| crystal | space group | method | remark | cell volume per atom [Å^3/atom] | measured |
|---|---|---|---|---|---|
| Ti15In6Bi2As | Fmmm | PBEsol | - | 18 | - |
| monoclinic Ag4CuNiAl2Te8 | #5 | PBEsol | - | 28 | - |
| trigonal Nb2C | #164 | r2SCAN | - | 14 | - |
| orthorhombic AgScInAl | #47 | r2SCAN | - | 19 | - |
| monoclinic Sc2FeZnB | #12 | PBEsol | - | 16 | - |
| NaCl-type GaN | - | PBEsol | - | 9 | GaN (P63mc): volume 11.52 Å³/atom (diffraction) |
| HgZn2S2Se | P3m1 | PBEsol | - | 22 | - |
| tetragonal Ti2WNi | #123 | r2SCAN+rVV10 | - | 15 | - |
| monoclinic InGaAl3As5 | #8 | HSE06 | - | 24 | - |
| KNa2H3Cl6 | C2/m | r2SCAN | - | 25 | - |
| monoclinic Ca3MgMo4O16 | #5 | MACE-MPA-0 (machine-learned potential) | - | 13 | - |
| Y2FeGa6 | Fm-3m | MACE-MPA-0 (machine-learned potential) | - | 18 | - |
| rhombohedral Mg8LaSb6 | #148 | PET-OMat-S (machine-learned potential) | - | 28 | - |
| orthorhombic La2Au4Ag3 | #69 | PBEsol | - | 21 | - |
| tetragonal LiCu2AgZrSe4 | #111 | HSE06 | - | 24 | - |
| tetragonal ZnCN2 | #122 | PET-OMAD-S (machine-learned potential) | - | 13 | volume 13.16 Å³/atom (293 K, diffraction) |
| cubic HfZrIrCo | #216 | r2SCAN | not the ground state | 17 | - |
| W2Ru3Ni | P1 | PBEsol | - | 14 | - |
| monoclinic SnGe2C2Si7 | #8 | PBEsol | - | 17 | - |
| tetragonal Fr2HgF2Cl2 | #139 | HSE06 | - | 30 | - |
| cubic Pu4Sb3P | #221 | PET-OMat-S (machine-learned potential) | - | 29 | - |
| tetragonal Nb5Se4 | #87 | PET-OMat-S (machine-learned potential) | - | 19 | - |
| AuAg5 | P4/mmm | r2SCAN | - | 17 | - |
| monoclinic Ni2BiSbP2 | #4 | PBEsol | - | 17 | - |